Calculated properties

DFT-HSE06 predicts that orthorhombic Rb$_{4}$HCl$_{3}$ (space group Cmmm) (at 2 GPa) has a calculated band gap of 5.1 eV.
DFT-PBEsol predicts that hexagonal NaMgAs (space group P$\bar{6}$m2) has a ΔH$_{f}$ of -0.4 eV atom⁻¹.
In experiments on MgSe (phase not stated), the formation enthalpy is -272.9 kJ/mol. DFT-PBEsol predicts that wurtzite MgSe (space group P63mc) has a ΔH$_{f}$ of -1.2 eV atom⁻¹.
vdW-DF2 predicts that rhombohedral Al$_{3}$B$_{2}$P$_{5}$ (space group R3m) has a harmonic mean of the directional hole effective masses of 0.383 m_0.
MACE-MPA-0 (machine-learned potential) predicts that orthorhombic NaLi$_{2}$Se$_{9}$ (space group Imm2) (remark: without LO-TO splitting) has a highest phonon wavenumber at q = 0 (without LO–TO splitting) of 232 cm⁻¹.
DFT-r2SCAN gives trigonal RbPbIrH$_{6}$ (space group P3m1) an electron band mass of 0.79 m_0.
DFT-HSE06 predicts that MoPt2-type VPt$_{2}$ (space group Immm) (-2.25% biaxial strain in (010), no Poisson relaxation) has a mean density of states in a window of roughly ±0.2 eV centred on E$_{F}$ of 0.448 states/eV per atom, a Fermi velocity averaged over the Fermi surface of 7.057 10⁵ m/s, a strain-induced change in total energy of 29.07 meV atom⁻¹ and an average of the two in-plane principal stresses (tension taken as positive) of -15.63 GPa.
SevenNet-l3i5 (machine-learned potential) predicts that trigonal GaAl$_{3}$As$_{4}$ (space group P$\bar{3}$m1) has a ΔH$_{f}$ of -0.2 eV atom⁻¹.
DFT (LDA) gives Sc5SbAs4 (space group Immm) a ΔH$_{f}$ of -1.4 eV atom⁻¹.
rVV10 gives tetragonal LaW$_{2}$Si$_{2}$C (space group P4/mmm) a mean density of states in a window of roughly ±0.2 eV centred on E$_{F}$ of 0.430 states/eV per atom.
DFT-PBEsol predicts that hexagonal La$_{2}$Ni$_{2}$GeSi (space group P$\bar{6}$m2) has a mean density of states in a window of roughly ±0.2 eV centred on E$_{F}$ of 0.953 states/eV per atom, a G$_{VRH}$ of 28.66 GPa, a VRH Young's modulus of 78.29 GPa, an elastic stiffness coefficient c$_{11}$ of 144.4 GPa, an elastic stiffness coefficient c$_{12}$ of 100.2 GPa and an elastic stiffness coefficient c$_{13}$ of 67.30 GPa.
TPSS gives orthorhombic nickel monoaluminide (space group Pmmn) (at the lattice parameters of NiSi) a mean density of states in a window of roughly ±0.2 eV centred on E$_{F}$ of 0.542 states/eV per atom and a Fermi velocity averaged over the Fermi surface of 4.893 10⁵ m/s.
DFT (LDA) gives Zn5SSe4 (space group I-4m2) an average volume per atom of 21 A^3/atom.
SevenNet-0 (machine-learned potential) gives trigonal PtPd$_{2}$ (space group P$\bar{3}$m1) ((0001)-plane biaxial strain: +3%) a strain-induced change in total energy of 24.25 meV atom⁻¹ and an average of the two in-plane principal stresses (tension taken as positive) of 7.403 GPa.
SCAN0 gives tetragonal CuGa$_{3}$As$_{2}$Se$_{2}$ (space group P$\bar{4}$m2) (at 3 GPa) a calculated band gap of 2.1 eV.
AK13 predicts that orthorhombic ScSbO$_{4}$ (space group Cmmm) has an electron band mass of 0.45 m_0.
rigid-ion Morse (force field) gives orthorhombic SrTiSi$_{2}$O$_{7}$ (space group Cmcm) (-0.75% uniaxial deformation along [001]) a strain-induced change in total energy of 0.620 meV atom⁻¹ and a longitudinal stress in uniaxial tension (+) or compression (−) of -2.165 GPa.
DFT-PBEsol predicts that tetragonal magnesium monosulfide (space group P4$_{2}$/mnm) ((110)-plane biaxial strain: -1%) has a strain-induced change in total energy of 1.366 meV atom⁻¹ and an average of the two in-plane principal stresses (tension taken as positive) of -0.929 GPa.
DFT (LDA) gives Zn3S2Se (space group R3m) (+3% biaxial strain in the (0001) plane) an average volume per atom of 21 A^3/atom.
DFT-HSE06 gives Mo2RuNi (space group P4/mmm) a ΔH$_{f}$ of 0.0 eV atom⁻¹.
DFT-r2SCAN predicts that rhombohedral AlSnSbTe$_{4}$ (space group R3m) (at the lattice parameters of ScSnSbTe$_{4}$) (remark: doubtful: the gap is so narrow that the bands may be crossed or inverted) has a calculated direct band gap of 0.543 eV.
HSE06+D3 gives cubic silicon(IV) fluoride (space group I$\bar{4}$3m) (at 4 GPa) (remark: doubtful: two programs disagree under rVV10) a volume change of -20.53 %.
DFT-PBEsol predicts that trigonal ScGa$_{3}$Al$_{4}$N$_{8}$ (space group P3m1) has a static ε$_{r}$ of 10.
HISS gives tetragonal LaAuO (space group P4/nmm) a Debye temperature derived from elastic moduli of 193.8 K.
PET-OMAD-S (machine-learned potential) predicts that monoclinic Rb$_{2}$AuLiSe$_{2}$ (space group C2/m) has a G$_{VRH}$ of 6.37 GPa, a VRH Young's modulus of 16.66 GPa, a Poisson's ratio (Hill) of 0.308, a polycrystalline longitudinal sound velocity of 2.303 km s⁻¹, a shear sound speed (polycrystalline) of 1.213 km s⁻¹ and a Debye temperature derived from elastic moduli of 124.6 K.
rVV10 gives monoclinic BiRhCl$_{6}$ (space group C2) a ΔH$_{f}$ of -1.0 eV atom⁻¹.
DFT (LDA) predicts that trigonal SiBiSe$_{3}$ (space group P$\bar{3}$1m) (at the lattice parameters of SiBiTe$_{3}$) has a calculated band gap of 0.3 eV.
DFT-PBEsol predicts that LaAu2ZnSn (space group F222) has a c of 12.07 Å, a density ρ of 10.87 g cm⁻³, a mean nearest-neighbour distance of 2.815 Å and an average nearest-neighbor distance around Sn (CN = 4) of 2.713 Å.
DFT (LDA) gives tetragonal Ga$_{2}$AlBAs$_{4}$ (space group P$\bar{4}$2m) (remark: without LO-TO splitting) a highest phonon wavenumber at q = 0 (without LO–TO splitting) of 538 cm⁻¹.
M05-2X predicts that Na2Li2CaP2 (space group R-3m) (on the lattice of Na2Li2SrP2) has a calculated band gap of 3.5 eV.
In experiments on TeO3 (VF3-type rhombohedral (phase I, beta-TeO3), R-3c) at ambient pressure, the band gap is 3.25 eV (powder). DFT-HSE06 predicts that β-tellurium(VI) oxide (at 8 GPa) has a calculated band gap of 3.3 eV.
DFT (LDA) gives orthorhombic MgZnSSe (space group Pmm2) an average volume per atom of 22 A^3/atom.